ZrIrSi (space group Pnma) | GGA-PBEsol | Debye temperature derived from elastic moduli 436.2 K
SnGaCuSe4 (space group I-4, No. 82), point defect Cu_Ga⁰, pure-element reservoirs, 35-atom supercell | rev-vdW-DF2 (remark: doubtful: it includes the strain energy of another functional's geometry) | formation energy 1.52 eV
ScNi8Au3 (space group R3m), neutral Au vacancy (next to 1 Au, 12 Ni and 3 Sc), 36-atom cell | HSE | density of states within about 0.4 eV of the Fermi energy 0.621 states/eV per atom
Zr5P2Se4 (space group C2/m, No. 12), point defect P_i⁰, 33-atom supercell | HSE06+D3(BJ) | density of states within about 0.4 eV of the Fermi energy 0.300 states/eV per atom
ordered Mg0.8Zn0.2Ag, (110)-cut slab, approximately 9 Å thick, with Cd on the outermost Mg sites | HSE | calculated band-gap energy 0.00 eV
ZrCu5Al7 (space group C2), neutral Al vacancy (next to 5 Al, 5 Cu and 2 Zr), 26-atom cell | HSE | density of states within about 0.4 eV of the Fermi energy 0.240 states/eV per atom
rock-salt GaN, point defect Mo_Ga, 1 in every 27 substituted | r²SCAN | net spin magnetic moment per cell 3 Bohr magnetons | largest single-site spin moment (m_max) 1.916 Bohr magnetons
ordered Hf0.5Zr0.5Ga (space group Cc, No. 9) | r²SCAN | density of states within about 0.4 eV of the Fermi energy 0.527 states/eV per atom
CuCoTi2 (space group P4mm, No. 99), (110) slab, film 4.3 angstroms in thickness | PBEsol+DMFT | calculated band-gap energy 0.00 eV
GeSi5C5Sn (space group Pm), Sb substituting for Sn, 1 in 4 | r²SCAN | lattice constant a 5.790 angstrom | lattice parameter b 3.272 angstrom | lattice constant c 8.016 angstrom | average of the 4 shortest interatomic distances from the doping site 2.201 angstrom | lattice volume change on a per-atom basis -0.059 %
KCN (space group Pmmn, No. 59), (001) slab, film 21.1 angstroms in thickness | LDA | calculated band-gap energy 4.08 eV
Pt4V (space group I4/m, No. 87), (100) slab, film 9.2 angstroms in thickness | r²SCAN | density of states within about 0.2 eV of the Fermi energy 0.799 states/eV per atom
Au14MnGe (space group Amm2, No. 38) | GGA-PBEsol | density of states within about 0.4 eV of the Fermi energy 0.377 states/eV per atom | spin polarization near E_F -11.19 % | largest single-site spin moment (m_max) 4.029 Bohr magnetons
Ag3Zn3Al (space group P63/m) | HSE | density of states within about 0.4 eV of the Fermi energy 0.199 states/eV per atom
Bi2Sb2Se3Te3, point defect Bi_Te⁰ (3-fold site) in a sheet, 20-atom supercell | r²SCAN (remark: doubtful) | CBM depth below vacuum 4.93 eV
W3S4Te2 (space group Cm, No. 8), point defect Se_Te (site 1 of 2), 1 in every 6 substituted | HSE06+D3(BJ) | substitution energy E_sub -0.89 eV
InLaO (space group P4/nmm, No. 129) | r²SCAN | formation energy -2.28 eV/atom
SrGa6 (space group P4/nbm), (101) surface, 7.2 Å film | HISS (remark: doubtful: it includes the strain energy of another functional's geometry) | surface energy per unit area 0.89 J/m^2
AlWO4 (space group C2/m, No. 12), point defect Mg_W, 25% Mg substitution | r²SCAN | net spin magnetic moment per cell 0.000 Bohr magnetons | largest single-site spin moment (m_max) 0.083 Bohr magnetons
K2NiF4-type Ca2GeO4 | rigid-ion Morse (force field) | volume 11.7 Å³/atom; vs experimental value: Ca2GeO4 (Pnma): volume = 14.46 Å³/atom (295 K, diffraction)
MgCN2 (space group Pnma, No. 62), (010) slab, film 4.9 angstroms in thickness | HSE | mean NN distance 1.427 angstrom | geometric slab thickness excluding atomic radii 3.380 angstrom | shortest interatomic contact 1.212 angstrom
Au4Ta (space group C2/m, No. 12) | HSE | density of states within about 0.4 eV of the Fermi energy 0.504 states/eV per atom
Cu4Ca3Si2 (space group C2/m, No. 12) | AM05 | density of states within about 0.2 eV of the Fermi energy 0.408 states/eV per atom
PtCoIr2 (space group P4mm, No. 99) | PBEsol+DMFT | largest paramagnetic-state d-shell local moment at long times 0.707 Bohr magnetons | largest instantaneous d-shell moment m_inst 1.622 Bohr magnetons